First-principles data

LDA (VWN) run on rhombohedral AgLiTeBr₆ (No. 146) (remark: doubtful) finished: hole effective mass mh* harmonically averaged over directions = 2.234 m_e
PET-OMAD-S+D3(BJ) (machine-learned potential) run on monoclinic ZrBaAsPO₈ (No. 8), -1.6% biaxial strain parallel to (001) finished: strain energy = 2.826 meV/atom, half-trace of the in-plane stress tensor (compression negative) = -1.907 GPa
HSEsol run on tetragonal SiGe (No. 95), +1.2% strain applied along the [001] axis finished: calculated electronic band gap = 0.93 eV; vs lab value: Si0.5Ge0.5 (alloy, amorphous): optical gap 1.45 eV (film, hydrogenated a-Si,Ge:H, about 50 at.% Ge, glow discharge, Tauc plot)
SevenNet-l3i5 (machine-learned potential) run on cubic AuRhNb₆ (No. 200) finished: lowest q = 0 optical phonon frequency ν_opt (minus sign if imaginary) = 73.01 cm^-1
r²SCAN run on ZrNbCu2Si4 (P4mm) finished: enthalpy of formation = -0.50 eV/atom
HISS run on orthorhombic Pd₂Co₃La (No. 65), -3% [010] uniaxial strain, lateral dimensions fixed finished: net magnetization = 0.95 μ_B/atom
r²SCAN run on orthorhombic As₂Te₂Se (No. 71) finished: calculated electronic band gap = 0.00 eV; vs lab value: As2Te2Se (amorphous): optical gap 1.2 eV (absorption gap extrapolated to 0 K)
r²SCAN run on monoclinic Bi₂Sn₆Au₃Sb (No. 12) finished: average distance d_avg from Sb to the 6 nearest atoms = 3.069 Å, average distance d_avg from Bi to the 6 nearest atoms = 3.147 Å
GGA-PBEsol run on NbO (P4/nmm) finished: average volume per atom = 11.4 Å³ per atom; vs lab value: NbO (Pm-3m): volume 12.44 Å³/atom (diffraction)
GGA-PBEsol run on NaNbN2 (R-3m) finished: K0 = 140 GPa
r²SCAN run on hexagonal Ga₃Rh₂PtSc₃ (No. 189) finished: ρ = 8.108 g cm⁻³, mean nearest-neighbour (NN) spacing = 2.663 Å, a-axis length = 7.084 Å, lattice constant c = 3.510 Å, average distance from the Pt site to its 9 nearest neighbors = 2.678 Å
PBEsol+DMFT run on cubic InPdRhY (No. 216) finished: long-time d-shell moment in the paramagnet (maximum over sites) = 0.091 μB, highest instantaneous on-site magnetic moment of the d electrons = 1.174 μB, quasi-particle mass in units of the bare band mass = 1.067